DFT results

We ran PBE+D3(BJ) on trigonal Al4Se3S (space group P3m1) and found that its average electron effective mass is 0.48 m0.

When SrCaPb2O6 (space group P4/mmm) is calculated with MACE-MPA-0 (machine-learned potential), the volume is 15.5 Å^3/atom.

We ran DFT-PBEsol on GaP (space group P63/mmc) and found that its volume is 16.6 Å^3/atom. As measured, GaP (F-43m) has a volume of 20.24 Å³/atom (diffraction).

When trigonal ZrCr2N3 (space group P-3m1) (on the lattice of ZrTi2N3) is calculated with DFT-PBEsol, the mean distance to the closest neighbouring atom is 2.117 Å and the avg. NN distance at the Cr site (6 neighbors) is 2.116 Å.